Calculated properties

formula & symmetry & method & shear modulus [GPa] & Young's modulus [GPa] & lab value \\
\hline
barium hafnium sulfide Ba$_2$HfS$_4$ & I4/mmm & r²SCAN+rVV10 & 34 & 86 & - \\
niobium vanadium oxide Nb$_7$V$_2$O$_{10}$ & P4/mmm & r²SCAN+U & 121 & 310 & - \\
W2Ir3B5 & Imm2 & r²SCAN+rVV10 & 201 & 502 & - \\
K$_6$ZnGa$_4$Ge$_{17}$Si$_{12}$ & F$\bar{4}$3m & DFT-r2SCAN & 47 & 114 & - \\
Sc-Mn-Ni compound ScMnNi$_2$ & P4/mmm & DFT-r2SCAN & 50 & 133 & - \\
Li$_5$AgIn$_4$Al$_2$Te$_{12}$ & C2 & DFT-r2SCAN & 13 & 34 & - \\
TiV3O & P4/mmm & DFT-PBEsol & 93 & 246 & - \\
YMo(BO$_3$)$_2$ & R$\bar{3}$ & DFT-r2SCAN & 62 & 165 & - \\
GaGe$_2$Si$_4$As & R3m & DFT-r2SCAN & 60 & 145 & - \\
Cu3Ga & P63/mmc & DFT-r2SCAN & 52 & 139 & - \\
MgCdP4 & F222 & r²SCAN+rVV10 & 26 & 67 & - \\
vanadium tungsten oxide VWO$_4$ & P2$_1$/c & r²SCAN+U & 110 & 284 & - \\
tungsten silicide WSi$_2$ & Cccm & DFT-r2SCAN & 196 & 461 & WSi2 (I4/mmm): shear modulus = 204 GPa; WSi2 (tetragonal, I4/mmm): Young's modulus = 438 GPa \\
sodium yttrium tin telluride NaYSnTe$_3$ & Imm2 & r²SCAN+rVV10 & 22 & 55 & - \\
Cu2Ag2Sn & P21/m & r²SCAN+rVV10 & 25 & 71 & - \\
CoSc(BO$_3$)$_2$ & R$\bar{3}$ & DFT-r2SCAN & 109 & 278 & - \\
vanadium chromium manganese silicide V$_2$CrMnSi & R3m & DFT-r2SCAN & 133 & 308 & - \\
copper silicide Cu$_2$Si & Fm$\bar{3}$m & DFT-r2SCAN & 38 & 103 & - \\
iron cobalt silicide Fe$_3$CoSi$_4$ & P3 & DFT-PBEsol & 141 & 352 & - \\
MgZnO2 & P-4m2 & DFT-r2SCAN & 46 & 124 & - \\
copper aluminum silicide Cu$_8$Al$_2$Si & C2/m & DFT-r2SCAN & 51 & 137 & - \\
aluminum titanium nitride AlTi$_7$N$_8$ & P4/mmm & DFT-r2SCAN & 203 & 495 & - \\
Ge$_4$Te$_3$S & R3m & r²SCAN+rVV10 & 24 & 60 & - \\
yttrium aluminum germanide YAlGe & P6$_3$/mmc & DFT-r2SCAN & 49 & 123 & - \\